When tetragonal ordered Cd₀.₂₅Hg₀.₂₅Zn₀.₅S (#121) (ε_[001] = +2%, uniaxial) is calculated with Stillinger-Weber (force field), the average volume per atom is 22.4 Å³ per atom.
We ran r2SCAN on orthorhombic IrF₄ (#43) (biaxial ε∥ = +0.5%, (100) plane) and found that its average volume per atom is 12.8 Å³ per atom.
When SnC (P63mc) (-1.6% uniaxial strain along [11-20]) is calculated with LDA, the average volume per atom is 15.7 Å³ per atom.
When hexagonal TiS (#187) (biaxial ε∥ = +2.4%, (11-20) plane) is calculated with PET-OMAD-S (machine-learned potential), the average volume per atom is 14.8 Å³ per atom. In experiments on unstrained TiS (R-3m), the volume is 14.86 Å³/atom (diffraction).
When Pt5Ga3 (Pbam) (-2% uniaxial strain along [001]) is calculated with PET-MAD-S 1.6 (machine-learned potential), the average volume per atom is 15.0 Å³ per atom. Experimentally, unstrained Pt5Ga3 (Cmmm) has a volume of 14.74 Å³/atom (diffraction).
When tetragonal ZnO₂ (#136) is calculated with PBEsol, the average volume per atom is 10.4 Å³ per atom.
When cubic Be₃HgS₄ (#215) is calculated with r2SCAN, the average volume per atom is 17.0 Å³ per atom.
When hexagonal YRu₂Cd₃ (#191) (under 10 GPa) is calculated with r2SCAN+D3(BJ), the average volume per atom is 18.2 Å³ per atom.
When monoclinic C₂I₄O₂Pt₂ (#15) (under 1 GPa) is calculated with MACE-MPA-0+D3(BJ) (machine-learned potential), the average volume per atom is 25.0 Å³ per atom.
When orthorhombic Ba₆Zn₂CdIn₃ (#71) is calculated with PBEsol, the average volume per atom is 34.9 Å³ per atom.
We ran PBEsol on rhombohedral MgLa₂HfO₆ (#146) and found that its average volume per atom is 12.8 Å³ per atom.
We ran PET-OMat-S (machine-learned potential) on trigonal NiCo₄Pd (#156) and found that its average volume per atom is 11.7 Å³ per atom.
We ran vdW-DF2 on tetragonal Ag₈Pb (#139) and found that its average volume per atom is 21.7 Å³ per atom.
When tetragonal LaFeSi (#129) is calculated with MACE-MPA-0 (machine-learned potential), the average volume per atom is 19.5 Å³ per atom.
When A15 Nb₃Ge (biaxial ε∥ = -1%, (111) plane) is calculated with PBEsol, the average volume per atom is 16.4 Å³ per atom. Experimentally, unstrained Nb3Ge (Pm-3n) has a volume of 17.25 Å³/atom (diffraction).
We ran MS-B86bl on MgAu2CoC (P4/mmm) and found that its average volume per atom is 14.4 Å³ per atom.
We ran r2SCAN on Sr2RhZn (P21/m) and found that its average volume per atom is 28.3 Å³ per atom.
We ran MACE-MPA-0 (machine-learned potential) on tetragonal CaPbHfNbO₆ (#129) and found that its average volume per atom is 13.8 Å³ per atom.
When orthorhombic BaMgZnGa₂ (#22) is calculated with PET-OMat-S (machine-learned potential), the average volume per atom is 24.3 Å³ per atom.
We ran PBEsol on cubic ZnCuAl₄O₈ (#216) (under 2 GPa) and found that its average volume per atom is 9.4 Å³ per atom.
We ran PET-OMat-S (machine-learned potential) on monoclinic Ni₃Pd₂Al (#12) and found that its average volume per atom is 12.8 Å³ per atom.
We ran PET-OMat-S+D3(BJ) (machine-learned potential) on orthorhombic ordered Os₂Si₁.₅Ge₁.₅ (#21) and found that its average volume per atom is 14.7 Å³ per atom.
We ran r2SCAN on rhombohedral In₄Al₃NAs₆ (#160) (biaxial ε∥ = +3%, (0001) plane) and found that its average volume per atom is 25.1 Å³ per atom.
When monoclinic Mg₄ZnCdO₆ (#5) (ε_[010] = +2%, uniaxial) is calculated with r2SCAN, the average volume per atom is 10.2 Å³ per atom.